Simulation summary

tetragonal Nb1 Se6 Sr2 Ti1 [#123]
functional: PBE
volume per atom: 26.1 Å^3/atom

trigonal ordered InTe0.25Se0.25S0.5 [#156], ordering with P3m1 symmetry, 0% of pairs unlike
functional: PET-OMat-S+D3(BJ) (machine-learned potential)
volume per atom: 29.2 Å^3/atom

orthorhombic ordered GaP0.25As0.75 [#38]
functional: GFN1-xTB (tight binding)
volume per atom: 23.6 Å^3/atom

tetragonal Al2 O6 Pb1 Sr1 [#123]
functional: PET-OMAD-S (machine-learned potential)
volume per atom: 10.7 Å^3/atom

hexagonal Ag1 Na2 O4 Sb1 [#187]
functional: revPBE
volume per atom: 16.3 Å^3/atom

rhombohedral Hg1 Pb1 Se2 [#166], at a pressure of 1 GPa
functional: LDA
volume per atom: 24.1 Å^3/atom

gahnite (ZnAl2O4)
functional: rigid-ion Morse (force field)
volume per atom: 9.3 Å^3/atom
measured: volume = 9.44 Å³/atom (diffraction)

cubic Al1 Co2 Ru1 [#225]
functional: PBEsol
volume per atom: 12.0 Å^3/atom

anatase TiO2, +2.4% uniaxial strain parallel to [001]
functional: rev-vdW-DF2
volume per atom: 11.7 Å^3/atom
measured: unstrained TiO2 (I41/amd): volume = 11.37 Å³/atom (298 K, diffraction)

orthorhombic Na2 S3 [#36]
functional: PBEsol
volume per atom: 20.7 Å^3/atom

Zn4S3Se [P3m1]
functional: RPBE
volume per atom: 21.8 Å^3/atom

tetragonal Si5 Sn1 [#119], -2.4% uniaxial strain parallel to [100]
functional: PBEsol
volume per atom: 21.8 Å^3/atom

monoclinic Hf1 S1 Se1 [#10], ε_biax = +1.5% in the (100) plane
functional: PBE+D3(BJ)
volume per atom: 23.5 Å^3/atom

tetragonal Al1 Cu1 Fe1 Hg1 [#99], at a pressure of 8 GPa
functional: PBE
volume per atom: 13.9 Å^3/atom

monoclinic Cd1 Ge2 O7 Sn1 [#5], ε_biax = -0.8% in the (001) plane
functional: PBEsol
volume per atom: 12.9 Å^3/atom

monoclinic C3 Hf1 Ta2 [#12]
functional: PBE
volume per atom: 11.6 Å^3/atom

B20 RuGe, at a pressure of 8 GPa
functional: LDA
volume per atom: 13.3 Å^3/atom

orthorhombic Ag1 Li1 S1 [#63], ε_biax = +1% in the (010) plane
functional: PET-OMAD-S (machine-learned potential)
volume per atom: 18.1 Å^3/atom

SnSiO4 [P2], -1% biaxial strain in the (001) plane
functional: rigid-ion Morse (force field)
volume per atom: 15.7 Å^3/atom

tetragonal ordered BaZr0.5Ti0.5O3 [#123], ε_biax = -0.8% in the (110) plane
functional: PBE
volume per atom: 14.0 Å^3/atom

Fe2Ni5 [C2/m], +3% biaxial strain in the (001) plane
functional: PBEsol
volume per atom: 10.9 Å^3/atom

hexagonal Li1 Pb1 [#187]
functional: PBEsol
volume per atom: 22.9 Å^3/atom
measured: Li1 Pb1 (R-3m): volume = 22.21 Å³/atom (diffraction)

monoclinic C4 Nb5 Ti1 W2 [#6], -0.8% uniaxial strain parallel to [001]
functional: AM05
volume per atom: 13.1 Å^3/atom

alpha-Ga, -1% uniaxial strain parallel to [010]
functional: LDA
volume per atom: 18.6 Å^3/atom
measured: unstrained Ga (Cmce): volume = 19.47 Å³/atom (diffraction)